Calculated properties

MnAlSi in I4mm | GW (G0W0@r2SCAN) | theoretical band gap 0.82 eV
chalcopyrite CuAlTe₂, based on the r²SCAN-rVV10 crystal structure | G0W0@PBE | theoretical band gap 2.26 eV; vs lab value: band gap = 2.06 eV
orthorhombic LaScO₃, r²SCAN-relaxed geometry | G0W0@PBE | theoretical band gap 6.28 eV; vs lab value: band gap = 6.0 eV (onset of optical conductivity)
Tb3Cu3Sb4 in I-43d | GW (G0W0@r2SCAN) (remark: 4f levels left out) | theoretical band gap 0.61 eV